| compound | symmetry | case | functional | remark | result | experiment |
|---|---|---|---|---|---|---|
| tetragonal Sr3Sc2O5Te | P4/mmm | - | r2SCAN | doubtful | reciprocal of the direction-averaged inverse hole effective mass 0.659 mₑ | - |
| alpha-PbO2-type GeO2 | Pbcn | +1.5% biaxial strain in the (001) plane | HSEsol | - | calculated Eg (direct) 3.692 eV | unstrained GeO2 (rutile, P42/mnm): band gap 4.68 eV (10 K, optical absorption) |
| rhombohedral ScIn3AlN5 (scandium indium aluminum nitride) | R3m | +3% uniaxial strain along [1-100] | PBEsol | - | elastic strain energy 6.167 meV/atom; uniaxial stress (tension positive) 4.716 GPa | - |
| tetragonal Al4AsS3 | I4/mmm | +1.2% uniaxial strain along [001] | r2SCAN+rVV10 | - | electronic DOS in a window of about ±0.2 eV centered on the Fermi energy 0.317 states/eV per atom; elastic strain energy 0.901 meV/atom; uniaxial stress (tension positive) 1.349 GPa | - |
| Ge2S3Te | Pm | on the lattice of Hf2S3Te | r2SCAN+D3(BJ) | - | electronic DOS in a window of about ±0.2 eV centered on the Fermi energy 0.207 states/eV per atom | - |
| tetragonal CuAl2BiSe2 (copper aluminum bismuth selenide) | I-4m2 | - | HSE06 | - | calculated energy band gap 0.64 eV | - |
| monoclinic Ti-Cr compound TiCr5 | C2/m | -2.4% biaxial strain in the (010) plane | r2SCAN | - | electronic DOS in a window of about ±0.2 eV centered on the Fermi energy 0.626 states/eV per atom; elastic strain energy 15.44 meV/atom; half-trace of the in-plane stress tensor (compression negative) -8.530 GPa | - |
| cubic Mg-Ir-In compound MgIr2In | Fm-3m | - | PET-OMAD-S (machine-learned potential) | - | bulk modulus K 175 GPa | - |